| Formula | Space group | Case | measured | Functional | Remark | Computed bandgap [eV] |
|---|---|---|---|---|---|---|
| tetragonal calcium molybdenum oxide (CaMo2O4) | I41/amd | - | - | r2SCAN+U | - | 3.03 |
| tetragonal strontium cerium vanadium oxide (SrCeV2O8) | I-4m2 | - | - | r2SCAN+U+rVV10 | - | 1.88 |
| RbSc5Te8 | C2/m | - | - | HSE06 hybrid DFT | - | 1.05 |
| orthorhombic calcium aluminum antimonide (Ca5Al2Sb6) | Pbam | - | band gap 0.5 eV | GW (G₀W₀@HSE06) | - | 0.90 |
| orthorhombic potassium silver chloride (KAg2Cl3) | Immm | - | - | HSE06 hybrid DFT | - | 2.69 |
| tetragonal rubidium indium telluride (RbInTe2) | I4/mcm | - | - | HSE06 hybrid DFT | - | 1.94 |
| WSeS | P-3m1 | - | WSeS (P3m1): optical gap 1.9 eV (film, 1 layer, 0 K, photoluminescence) | HSE06 hybrid DFT | - | 1.30 |
| rhombohedral Al2 B2 Cd1 O7 | R32 | - | - | HSE06 hybrid DFT | - | 5.42 |
| liberite (Li2BeSiO4) | - | - | - | r2SCAN+rVV10 | - | 6.91 |
| Ba2MgF6 | I4/mmm | - | - | r2SCAN meta-GGA | - | 7.63 |
| tetragonal scandium iron germanide (Sc4Fe4Ge7) | I4/mmm | - | - | r2SCAN meta-GGA | - | 0.00 |
| cubic CrGa4 intermetallic | Im-3m | - | - | r2SCAN meta-GGA | - | 0.00 |
| orthorhombic chromium carbide (Cr2C) | Pbcn | - | - | r2SCAN meta-GGA | - | 0.00 |
| monoclinic C2 K1 O6 Y1 | C2/c | - | - | HSE06 hybrid DFT | - | 6.19 |
| monoclinic lanthanum nitride (LaN2) | C2/c | - | - | HSE06 hybrid DFT | - | 0.00 |
| monoclinic Ge1 Sc2 Te4 | C2/m | - | - | HSE06 hybrid DFT | - | 0.84 |
| orthorhombic As1 In1 O3 | Pnma | - | - | HSE06 hybrid DFT | - | 3.33 |
| tetragonal barium chromium oxide (Ba3CrO5) | I4/mcm | - | - | HSE06 hybrid DFT | - | 3.21 |
| monoclinic strontium manganese oxide (SrMn4O8) | C2/m | - | - | HSE06 hybrid DFT | - | 2.60 |
| triclinic Ba1 Ga2 Ge1 S6 | P1 | treated as non-magnetic | Ba1 Ga2 Ge1 S6 (trigonal, R3): band gap 3.26 eV | HSE06 hybrid DFT | - | 3.55 |
| trigonal barium niobium oxide (Ba4Nb2O9) | P321 | - | - | G0W0 with spin-orbit coupling | - | 5.77 |
| orthorhombic strontium tin sulfide (Sr2SnS5) | P21212 | - | Sr2SnS5 (monoclinic): band gap 2.38 eV | HSE06 hybrid DFT | - | 1.99 |
| Fe15O16 | P1 | - | - | r2SCAN+U | - | 1.19 |
| hexagonal Cu1 Ge1 Ho3 S7 | P63 | - | - | HSE06 hybrid DFT | 4f levels left out | 2.77 |
| Fe13Ge2 | P-1 | - | - | r2SCAN meta-GGA | - | 0.00 |
| orthorhombic As1 O5 P1 | P212121 | - | - | r2SCAN meta-GGA | - | 3.26 |
| C14 TiZn2 | P63/mmc | - | - | DFT (PBEsol) | - | 0.00 |
| KHCO2 | Cmcm | - | - | HSE06 hybrid DFT | - | 6.13 |
| monoclinic lanthanum bismuth oxide (LaBi5O9) | Cm | - | - | G0W0 with spin-orbit coupling | - | 2.82 |
| orthorhombic rubidium manganese sulfide (Rb2Mn3S4) | Ibam | - | - | HSE06 hybrid DFT | - | 3.48 |
| rhombohedral lithium strontium phosphide (Li4SrP2) | R-3m | - | - | HSE06 hybrid DFT | - | 1.65 |
| orthorhombic barium cadmium telluride (Ba2CdTe3) | Pnma | - | - | HSE06 hybrid DFT | - | 2.20 |